With an estimate of Ce³⁺'s light (PBEsol ΔSCF and a learned potential's force constants), we obtain for tetragonal Sr2TeF2 [I4/mmm, no. 139] an estimated Stokes shift for trivalent cerium of 0.37 eV and an estimated FWHM of each of the two Ce³⁺ emission bands at 300 K of 234 meV.
With DFT-r2SCAN, we obtain for L12 La3In(211) surface [Pm-3m, no. 221] an E_surf of 0.89 J m-2.
With DFT-r2SCAN, we obtain for the (101) surface of TiNb4C4 [C2/m] (remark: on (101), next to Nb) a r2SCAN activation energy for dissociation of adsorbed NH3 of 0.54 eV, a TS energy for NH3 bond scission calculated with the r2SCAN meta-GGA of -0.414 eV and a final-state energy for NH3 dissociation onto adjacent sites (r2SCAN) of -3.26 eV.
With DFT-r2SCAN, we obtain for the (113) surface of Er3PdSn3 [C2/m] a work function Φ of 4.05 eV.
With r2SCAN+rVV10, we obtain for tI32-BaGe3 a formation energy of -0.37 eV atom⁻¹.
With r2SCAN+U, we obtain for rhombohedral NiAsO3 [R-3, no. 148] a bulk elastic modulus of 64 GPa.
Calculations on triclinic La7YAg8O16 [P-1, no. 2] with r2SCANh yield a calculated E_g (with SOC) of 3.94 eV, a calculated density of 5.96 g/cc and an energy above the convex hull of competing phases of 6 meV per atom.
Calculations on monoclinic Cu2HgGeTeSe3 [Cm, no. 8] with DFT-HSE06 yield a calculated energy gap of 0.45 eV.
With r2SCAN+U, we obtain for triclinic LuFe7(PO4)8 [P1, no. 1] (remark: the magnetic order is undecided) a magnetization M of 0.10 μ_B/atom.
Calculations on tetragonal MnTi2O4 [I41/a, no. 88] with r2SCAN+U+rVV10 yield a formation energy of -2.86 eV atom⁻¹.
Calculations on triclinic Pt2Cu13 [P-1, no. 2] with DFT-r2SCAN yield a bulk elastic modulus of 175 GPa.
Calculations on triclinic Pd13Se2(010) surface [P-1, no. 2] with DFT-r2SCAN yield an E_surf of 1.12 J m-2.
Calculations on orthorhombic MgZr8(021) surface [Cmcm, no. 63] with DFT-r2SCAN (remark: perhaps lowered by a distortion) yield an E_surf of 1.72 J m-2.
With DFT-r2SCAN, we obtain for an isolated Cu impurity in tetragonal Hf3Ge2 [P4/mbm, no. 127] a solution energy of Cu relative to its pure element of 0.53 eV, a solution energy of Cu referenced to its chemical potential at saturation of 0.64 eV, a change in supercell volume due to one Cu atom of -1.7 Å³ and a Cu–vacancy binding energy of -0.57 eV.
With DFT-r2SCAN, we obtain for orthorhombic Mg7Cd24BeTe32(010) surface [Fmm2, no. 42] an E_surf of 0.29 J m-2.
In experiments on Pr2O3 (P-3m1), the band gap is 3.8 eV (hexagonal). Calculations on A-type Pr2O3 [P-3m1] with DFT-r2SCAN (remark: 4f levels left out) yield a calculated energy gap of 4.17 eV.
With DFT-r2SCAN, we obtain for β-CdP2 [P43212, no. 96] (remark: no self-trapped carrier was found) a hole self-trapping energy of 0.00 eV.
With HSE06+D3, we obtain for monoclinic MgIn2GeN4 [Pc, no. 7] a calculated minimum direct band gap of 2.31 eV, a calculated E_g (with SOC) of 2.30 eV, a calculated density of 6.06 g/cc and an energy above the convex hull of competing phases of 15 meV per atom.
Calculations on a native Mg interstitial (Mg_{i}) in hexagonal Mg2Ti3O8 [P63mc, no. 186] with the study of a defect (r2SCAN, against HSE06's band edges, with one trapped carrier's self-interaction removed) yield an E_form (mid-gap Fermi level, growth conditions favoring the defect) of -2.19 eV and a ΔE_f of the interstitial (E_F at mid-gap, μ of the pure element) of -4.55 eV.
With DFT-PBEsol, we obtain for hexagonal Cd7Ga [P-6m2, no. 187] a modulus of rigidity (G) of 3 GPa and a Young's modulus E of 10 GPa.
With r2SCAN+rVV10, we obtain for ZnGaSbTe [R3m] a modulus of rigidity (G) of 30 GPa and a Young's modulus E of 76 GPa.
With r2SCAN+rVV10, we obtain for monoclinic LaSb3Se6 [P21/m, no. 11] a mean atomic volume of 28.9 Å³/atom.
Calculations on orthorhombic FeCoB [Fmmm, no. 69] with DFT-r2SCAN yield a bulk elastic modulus of 263 GPa.
Calculations on tetragonal Ca2Pd7ZnP3(116) surface [I-4m2, no. 119] with DFT-r2SCAN yield an E_surf of 1.14 J m-2.
With DFT-r2SCAN, we obtain for interstitial O in La2AgIn8 [P4/mmm] an O binding energy (one added atom) of 2.78 eV, an effective volume of one added oxygen atom of 14.6 Å³ and an O-induced change in net cell magnetic moment (one atom added) of 0.00 μ_B.
With DFT-r2SCAN, we obtain for triclinic AsTeS2 [P1, no. 1] a formation energy of -0.07 eV atom⁻¹.
With DFT-PBEsol, we obtain for tetragonal Ca3SnTe4 [P4/mmm, no. 123] a modulus of rigidity (G) of 25 GPa and a Young's modulus E of 63 GPa.
With DFT-r2SCAN, we obtain for monoclinic Sc5O6(10-1) surface [C2/m, no. 12] a work function Φ of 1.80 eV.
Experiment gives ZnGa2GeN4 (alloy, P63mc) a band gap of 3.02 eV. With HSE06+D3, we obtain for ZnGa2GeN4 [I-42m] a calculated energy gap of 3.16 eV.
Calculations on the (101) surface of AsN9 [P21/c] with r2SCAN+rVV10 yield an E_surf of 0.20 J m-2.
With DFT-r2SCAN, we obtain for tetragonal Cd2SnS4(100) surface [I-42m, no. 121] an E_surf of 0.38 J m-2.
Calculations on cubic BaIrAs(100) surface [P213, no. 198] with r2SCAN+rVV10 yield a work function Φ of 3.08 eV.